At the r²SCAN+rVV10 level, orthorhombic Rb₄KCuO₃ in Immm, orthorhombic shows a ΔHf of -1.1 eV per atom.

According to r2SCAN, hexagonal Zr₃TiGe₅ in P6₃/mcm, hexagonal has a ΔHf of -0.6 eV per atom.

At the PBEsol level, CoRhGa2 in Fm-3m shows a ΔHf of -0.5 eV per atom.

At the HSE06 level, monoclinic LiLa₂BiO₆ in P2₁/c, monoclinic shows a ΔHf of -2.4 eV per atom.

According to HSE06, monoclinic Gd₂ScGaO₆ in P2₁/c, monoclinic has a ΔHf of -3.2 eV per atom.

According to r2SCAN, Fe2In2O7 in Fd-3m has a ΔHf of -1.6 eV per atom.

At the r2SCAN level, orthorhombic La₂Pt₄In₃ in Cmce, orthorhombic shows a ΔHf of -0.9 eV per atom.

According to r2SCAN, CoIr2 in P-3m1 has a ΔHf of 0.0 eV per atom.

According to r²SCAN+rVV10, rhombohedral MnIn₃₁As₃₁S in R3m, rhombohedral has a ΔHf of -0.4 eV per atom.

According to HSE06, rhombohedral Sc₅Hf₃O₉N₃ in R3̄, rhombohedral has a ΔHf of -3.2 eV per atom.

At the r²SCAN+rVV10 level, Sr2HgBi in P4/mmm shows a ΔHf of -0.9 eV per atom.

At the r2SCAN level, orthorhombic Mn₅AlB₆ in Pmmm, orthorhombic shows a ΔHf of -0.4 eV per atom.

According to r2SCAN, orthorhombic Sc₃GeSi₄ in Amm2, orthorhombic has a ΔHf of -0.6 eV per atom.

At the r2SCAN level, tetragonal Ag₇Au₁₁In₂ in P4mm, tetragonal shows a ΔHf of -0.1 eV per atom.

According to r2SCAN, trigonal K₂NaRuO₅ in P3₁, trigonal has a ΔHf of -1.4 eV per atom.

According to r2SCAN, cubic TiFe₄Si₃ in Im3̄m, cubic has a ΔHf of -0.4 eV per atom.

At the r2SCAN level, rhombohedral Pd₄Ag₃Hg in R3̄m, rhombohedral shows a ΔHf of -0.1 eV per atom.

According to r2SCAN, Ni2Cu4C in P-3m1 has a ΔHf of 0.1 eV per atom.

At the r2SCAN level, orthorhombic FeCoB₈ in Pmn2₁, orthorhombic shows a ΔHf of -0.1 eV per atom.

At the r2SCAN level, Bi2WO6 in Aea2 shows a ΔHf of -1.8 eV per atom. In experiments on Bi2WO6 (Pca21), the formation enthalpy is -1441 kJ/mol, or -1.659 eV/atom (oxide-melt solution calorimetry).

According to r2SCAN, TaMoS4 in Pmma has a ΔHf of -1.1 eV per atom.

According to HSEsol, orthorhombic SrNb₂O₆ in Pbcn, orthorhombic has a ΔHf of -3.0 eV per atom.

At the r2SCAN level, monoclinic Ti₃MoN₅ in Cm, monoclinic shows a ΔHf of -1.4 eV per atom.

At the HSE06 level, Ga5Al4SbAs6P2 in Imm2 shows a ΔHf of -0.5 eV per atom.